Computed values

With r²SCAN, we obtain for Zn4SnSiO8 (space group I-4) (on the lattice of Zn4GeSiO8) a calculated band-gap energy of 2.54 eV. Calculations on SnV₂PbO₆ (space group Fm3̄m, #225) with r2SCAN+rVV10 yield a calculated band-gap energy of 0.00 eV. With PBE+D3(BJ), we obtain for BiAg₂O₃ (space group Pc, #7) (+1.12% shear strain between [100] and [010]) a calculated band-gap energy of 0.81 eV. As measured, unstrained BiAg2O3 (orthorhombic Pnn2) has a band gap of 1.25 eV (ceramic, spectroscopic ellipsometry). With RPBE, we obtain for ordered Mg₀.₇₅Zn₀.₂₅O (space group Pm3̄m, #221) a calculated band-gap energy of 2.23 eV. Calculations on h-boron nitride (space group P6₃/mmc, #194) (+1.5% biaxial strain in the (0001) plane) with r²SCAN yield a calculated band-gap energy of 4.02 eV. When unstrained BN (hexagonal, P63/mmc) is measured, the band gap is 5.96 eV (quasi-direct). With PBE, we obtain for Ti₃N₂O₃ (space group Cmcm, #63) (at 6 GPa) a calculated band-gap energy of 1.53 eV. Calculations on TiO2 (space group P42/nmc) (on the lattice of HfO2) with WC yield a calculated band-gap energy of 1.74 eV. Measurements on unstrained TiO2 (phase not stated) find a band gap of 3.05 eV (above 800 K). Calculations on Sc2GaAlO6 (space group Cm) (-1% uniaxial strain along [010]) with HSE06 (remark: doubtful: the k-points may have missed a band edge, or a crossing of bands) yield a calculated band-gap energy of 4.66 eV. Calculations on ilmenite-type magnesium metagermanate (space group R3̄, #148) with GLLB-SC yield a calculated band-gap energy of 6.72 eV. Measurements on MgGeO3 (Pbca) find an optical gap of 5.68 eV (polycrystal, 295 K, diffuse reflectance). Calculations on WC-type tantalum nitride (+2.4% uniaxial strain along [1-100]) with vdW-DF yield a calculated band-gap energy of 0.00 eV. Experimentally, unstrained TaN (ε, hexagonal B35) has a band gap of 0 eV (a metal, no gap). With HSE06@PBE, we obtain for wurtzite aluminum antimonide (space group P6₃mc, #186) a calculated band-gap energy of 1.59 eV. When AlSb (zincblende, F-43m) is measured, the band gap is 1.62 eV. Calculations on Li2Sn2O5 (space group Ccc2) with mBJ yield a calculated band-gap energy of 3.76 eV. With HSE06, we obtain for ScRhLi₂O₄ (space group P3̄m1, #164) (on the lattice of Li2RhAlO4) a calculated band-gap energy of 3.28 eV. With PBE, we obtain for ZnGePAs (space group R3m, #160) (+2% biaxial strain in the (0001) plane, other dimensions held) a calculated band-gap energy of 0.00 eV. With PBEsol, we obtain for cinnabar CdTe (space group P3121) (on the lattice of HgTe) a calculated band-gap energy of 0.19 eV. Measurements on unstrained CdTe (cubic, F-43m) find a band gap of 1.45 eV. With HSE06@PBE, we obtain for Zn₂MgS₃ (space group Cc, #9) (+5.4% shear strain between [001] and [010]) a calculated band-gap energy of 3.70 eV. With LDA, we obtain for Pt₃S₂Se₄ (space group C2/m, #12) (-2.4% biaxial strain in the (001) plane, other dimensions held) a calculated band-gap energy of 0.00 eV. With BLYP, we obtain for Pd₂RhFe (space group Fm3̄m, #225) (on the lattice of FeCoPd2) a calculated band-gap energy of 0.00 eV. With PBE, we obtain for rutile vanadium dioxide (+1.5% shear strain between [001] and [110]) a calculated band-gap energy of 0.00 eV. In experiments on unstrained VO2 (phase not stated), the optical gap is 0.6 eV (threshold of d-d transitions, semiconducting phase, optical absorption). With GW (G0W0 from PBE), we obtain for magnesium telluride (space group P6₃/mmc, #194) (at 6 GPa) a calculated band-gap energy of 1.70 eV. Measurements on MgTe (F-43m) at ambient pressure find a band gap of 3.6 eV. With PBE, we obtain for Ti4Fe2CN (space group P-3m1) a calculated band-gap energy of 0.00 eV. With rev-vdW-DF2, we obtain for Al₃B₅N₈ (space group C2, #5) (+3% biaxial strain in the (100) plane, other dimensions held) a calculated band-gap energy of 2.88 eV. With HSE06, we obtain for Li4ScNbN4 (space group P2/m) (-3% uniaxial strain along [100]) a calculated band-gap energy of 1.95 eV. With LDA, we obtain for TiMoCo4 (space group F-43m) (+1.5% uniaxial strain along [111], other dimensions held) a calculated band-gap energy of 0.00 eV. Calculations on Ga₃P₂As (space group P3m1, #156) (-0.8% biaxial strain in the (0001) plane) with PBE+D3 yield a calculated band-gap energy of 1.36 eV. With PBE, we obtain for MnCd₂MgS₄ (space group Pm, #6) a calculated band-gap energy of 0.98 eV. With PBE0, we obtain for InScSi₂O₇ (space group C2, #5) (+2% biaxial strain in the (010) plane) a calculated band-gap energy of 6.14 eV. With PBE, we obtain for SnRuSr₂O₆ (space group C2/m, #12) (+2% biaxial strain in the (100) plane, other dimensions held) a calculated band-gap energy of 0.00 eV. Calculations on AgLiCO₃ (space group Cc, #9) with PBE+D3(BJ) yield a calculated band-gap energy of 2.15 eV. Calculations on SnSSe (space group P3m1, #156) (-1.2% biaxial strain in the (0001) plane) with LDA (remark: doubtful: the gap is so narrow that the bands may be crossed or inverted) yield a calculated band-gap energy of 0.13 eV. In experiments on SnSSe (alloy, P-3m1), the band gap is 1.59 eV (nanostructure, diffuse reflectance). With HSE06@PBE, we obtain for aluminum phosphate (space group I4̄, #82) a calculated band-gap energy of 7.67 eV. In experiments on AlPO4 (phase not stated), the optical gap is 8.1 eV. With r2SCAN+rVV10, we obtain for ReMoSe₄ (space group P6̄m2, #187) (at 4.5 GPa) a calculated band-gap energy of 0.00 eV.